Computed values

PBEsol run on L21 Co2FeSi finished: energy of formation = -0.40 eV/atom; vs experimental value: formation enthalpy = -154 kJ/mol, or -0.398 eV/atom (powder, 298 K, high-temperature direct synthesis calorimetry)
r2SCAN+rVV10 run on manganese(II) iodide (space group C2/m, #12), on the lattice of MnAt2 finished: net moment = 0.00 μB/atom
r²SCAN run on PuIn3 (space group Pm-3m) finished: volume = 24.9 Å³/atom
r²SCAN run on Bi2Se2SnTe2 (space group Imm2, #44) finished: density = 6.828 g/cm³, mean distance to the nearest neighbour = 2.840 Å, lattice constant a = 6.067 Å, lattice constant b = 6.158 Å, lattice constant c = 12.36 Å, mean distance from the Bi site to its first shell of neighbours = 3.017 Å
AM05 run on HfO6Pb2Zr (space group Fm-3m, #225), on the lattice of Pb2HfTiO6 finished: hole mass (harmonic mean over directions) = 0.427 m_e
PET-OMAD-S+D3(BJ) (machine-learned potential) run on BF15O3Te3 (space group P63/m, #176) finished: volume = 15.3 Å³/atom; vs experimental value: volume = 15.40 Å³/atom (diffraction)
r²SCAN run on WGeO4 (space group P4/mmm) finished: volume = 9.6 Å³/atom
LDA run on Ba3O6Ta (space group C2/m, #12) finished: energy of formation = -3.17 eV/atom
PBEsol run on Al3Ba2Cd4Mg (space group P-4m2, #115) finished: bulk modulus = 46 GPa
MACE-MPA-0 (machine-learned potential) run on scandium digermanide (space group Cmcm, #63) finished: energy of formation = -0.58 eV/atom
MACE-MPA-0 (machine-learned potential) run on C3N2Zr6 (space group C2/m, #12) finished: lowest optical phonon at the zone centre (negative if imaginary) = 147.8 cm⁻¹
r²SCAN run on NiS6Ti3 (space group R-3, #148), +1.6% biaxial strain in the (0001) plane, other dimensions held finished: mean distance to the nearest neighbour = 2.411 Å, shortest distance from S to its first shell of neighbours = 2.400 Å, longest distance from S to its first shell of neighbours = 2.465 Å
TPSS run on N2NbV (space group Pmm2, #25), +0.5% uniaxial strain along [010] finished: density of states within about 0.2 eV of the Fermi level = 0.125 states/eV per atom
HSE06 run on vanadium ditelluride (space group P-6m2, #187), on the lattice of MoTe2 finished: net moment = 0.33 μB/atom
optB88-vdW run on Al2FeMgRh4 (space group P4/mmm, #123) finished: net moment = 0.54 μB/atom
PBEsol run on Al3As3InP (space group Amm2, #38) finished: volume = 23.5 Å³/atom
Stillinger-Weber (force field) run on CdSe7Zn6 (space group R3m, #160), +1.5% biaxial strain in the (0001) plane, other dimensions held finished: energy relative to the unstrained cell = 5.175 meV/atom, mean in-plane stress, positive in tension = 2.342 GPa
EV93 run on Mn12Si5 (space group R32) finished: net moment = 1.82 μB/atom
PBEsol run on HfO8Sb2Sr (space group P-3, #147), on the lattice of SrHfP2O8 finished: onset of strong absorption (10 per μm) = 3.235 eV, reflectance at 589 nm = 15.09 %, refractive index at 589 nm = 2.271, extinction coefficient at 589 nm = 0.001, refractive index at 193 nm = 2.456, extinction coefficient at 193 nm = 0.835
HSE06 run on CaO6Sr5 (space group C2/m, #12) finished: energy of formation = -2.82 eV/atom
r²SCAN run on Bi2PbS4 (space group R-3m, #166) (remark: doubtful: it includes the strain energy of another functional's geometry) finished: energy of formation = -0.49 eV/atom
r²SCAN run on AuPSn (space group C2, #5), on the lattice of AuSnAs finished: density of states within about 0.2 eV of the Fermi level = 0.075 states/eV per atom
r²SCAN run on Ir4MgSc (space group F-43m, #216), +1% uniaxial strain along [111], other dimensions held finished: mean distance to the nearest neighbour = 2.744 Å, shortest distance from Ir to its first shell of neighbours = 2.591 Å, longest distance from Ir to its first shell of neighbours = 2.615 Å
HSE06 run on AsCaF (space group Cmcm, #63) (remark: doubtful: it includes the strain energy of another functional's geometry) finished: energy of formation = -2.34 eV/atom